DFT results

Task: estimate the r²SCAN shifted to the HSE06 gap result for rhombohedral AgBiSe2.
Answer: long-wavelength refractive index 4.26, high-frequency dielectric constant 18.1, n(589 nm) 6.05, long-wavelength Δn 0.175, Δn(589 nm) 0.041 and threshold energy for direct absorption of 1 per micrometer 1.40 eV

Q: What does DFT-r2SCAN give for Cr4As3 [Cm]?
A: The volume is 16.3 Å^3/atom.
In the lab, it shows a volume of 15.15 Å³/atom (diffraction).

Task: estimate the DFT-r2SCAN result for La2In8Ga [P4/mmm].
Answer: imaginary part of the interband dielectric function at 0.5 eV 124, imaginary part of the interband dielectric function at 0.75 eV 74, imaginary part of the interband dielectric function at 1 eV 56, imaginary part of the interband dielectric function at 1.25 eV 41, imaginary part of the interband dielectric function at 1.5 eV 32 and imaginary part of the interband dielectric function at 2 eV 20

Task: estimate the DFT-r2SCAN result for NdP [Fm-3m].
Answer: imaginary part of the interband dielectric function at 3 eV 8.6 and imaginary part of the interband dielectric function at 5 eV 8.6

Task: estimate the DFT-HSE06 result for In2Ga4O9 [P-3c1].
Answer: calculated min. direct gap 3.78 eV and calculated energy gap including spin-orbit interaction 3.71 eV

Q: What does r²SCAN+U give for α-Fe2O3 [R-3c]?
A: The Bader partial charge averaged over Fe sites is 1.91 e and the Bader partial charge averaged over O sites is -1.27 e.

Task: estimate the DFT-r2SCAN result for InTiNbO6 [P-31c].
Answer: nearest-neighbour bond length d(Ti–O) 1.96 Å, nearest-neighbour bond length d(Nb–O) 1.98 Å and nearest-neighbour bond length d(In–O) 2.19 Å

Task: estimate the DFT-r2SCAN result for Ba2LaRh9 [R-3m].
Answer: average Bader volume of Ba 21.9 Å^3, average Bader volume of La 20.1 Å^3 and average Bader volume of Rh 18.1 Å^3

Task: estimate the DFT-r2SCAN result for AgIn2Al [R3m].
Answer: volume 21.2 Å^3/atom

Task: estimate the DFT-r2SCAN result for LaSc4In5 [P4/mmm].
Answer: EFG Vzz (La) -6.88 ×10²¹ V/m², EFG asymmetry parameter η at the La site 0.00, La quadrupolar coupling magnitude 34.2 MHz and highest La NQR frequency 7.34 MHz

Task: estimate the r²SCAN + spin-orbit coupling result for HfZrSe6 [Pm].
Answer: energy separation of the spin-split valence bands 0.00 meV, linear spin-splitting coefficient for holes 0.06 eV Å and conduction band spin-splitting energy 3 meV

Task: estimate the DFT-r2SCAN result for BeAl2B28 [P1].
Answer: 3p orbital population per Al atom (occupied states) 1.3, Al 3p-band center vs. VBM (occupied states) -7.87 eV, 2p orbital population per B atom (occupied states) 2.4 and B 2p-band center vs. VBM (occupied states) -5.07 eV

Task: estimate the r²SCAN + spin-orbit coupling result for B8O [Cm].
Answer: energy separation of the spin-split valence bands 0.00 meV and conduction band spin-splitting energy 0.00 meV

Q: What does DFT-r2SCAN give for HfGa2Al6 [C2/m]?
A: The intraband plasma frequency is 5.75 eV, the √⟨v_F²⟩ is 7.87 ×10⁵ m/s, the λ × ρ0 is 12.8 ×10⁻¹⁶ Ω m², the minimum plasma energy ħω_p is 4.80 eV, the ωp,max is 6.61 eV and the ρλ product along the best axis is 10.4 ×10⁻¹⁶ Ω m².

Task: estimate the DFT-r2SCAN result for TlOs(SO4)2 [C2/m].
Answer: separation of the two highest valence bands in the VBM spin channel 0.21 eV

Q: What does DFT-HSE06 give for Ag3PdF6 [Fmmm]?
A: The calculated band gap is 1.76 eV.

Q: What does DFT-r2SCAN give for Ca2Pd2AgAu5 [P4/mbm]?
A: The formation energy per atom is -0.53 eV per atom.

Q: What does r²SCAN+rVV10 give for Fr2LiSbCl6 [Fm-3m]?
A: The EFG Vzz (Fr) is 0.00 ×10²¹ V/m², the EFG Vzz (Li) is 0.00 ×10²¹ V/m², the EFG Vzz (Sb) is 0.00 ×10²¹ V/m², the EFG Vzz (Cl) is 11.4 ×10²¹ V/m², the EFG asymmetry parameter η at the Cl site is 0.00 and the Cl quadrupolar coupling magnitude is 22.5 MHz.

Q: What does r²SCAN+rVV10 give for Tl2PbHgO2 [P21/m]?
A: The average Bader volume of Tl is 28.5 Å^3, the average Bader volume of Pb is 23.3 Å^3, the average Bader volume of Hg is 34.3 Å^3 and the average Bader volume of O is 14.0 Å^3.

Task: estimate the DFT-r2SCAN result for Ta4CN3 [Pm-3m].
Answer: imaginary part of the interband dielectric function at 0.5 eV 128, imaginary part of the interband dielectric function at 0.75 eV 55, imaginary part of the interband dielectric function at 1 eV 22, imaginary part of the interband dielectric function at 1.25 eV 11, imaginary part of the interband dielectric function at 1.5 eV 8.6 and imaginary part of the interband dielectric function at 2 eV 7.9

Task: estimate the r²SCAN+rVV10 result for RbCaGeBr5 [C2/c].
Answer: Ca quadrupolar coupling magnitude 2.05 MHz, highest Ca NQR frequency 0.435 MHz, EFG Vzz (Ge) -2.71 ×10²¹ V/m², EFG asymmetry parameter η at the Ge site 0.33, Ge quadrupolar coupling magnitude 12.9 MHz and highest Ge NQR frequency 2.12 MHz

Q: What does r²SCAN+rVV10 give for gadolinium-155 Mössbauer spectra of Cs2LaGdS4 [P-3m1]?
A: The Gd Mössbauer isomer shift with respect to a source in SmPd3 is 0.53 mm/s, the e²qQ for Gd is 3.45 mm/s, the EFG Vzz (Gd) is 7.84 ×10²¹ V/m² and the EFG asymmetry parameter η at the Gd site is 0.00.

Q: What does r²SCAN+rVV10 give for InSbTe3 [Pnma]?
A: The 5s orbital population per Te atom (occupied states) is 1.8, the Te 5s-band center vs. VBM (occupied states) is -10.72 eV, the 5p orbital population per Te atom (occupied states) is 4.3 and the Te 5p-band center vs. VBM (occupied states) is -2.19 eV.

Q: What does DFT-r2SCAN give for Y2CuZn3 [Pmm2]?
A: The 4d-projected local density of states at the Fermi level per eV per yttrium atom is 1.26, the 3d-projected local density of states at the Fermi level per eV per copper atom is 0.10 and the 3d-projected local density of states at the Fermi level per eV per zinc atom is 0.012.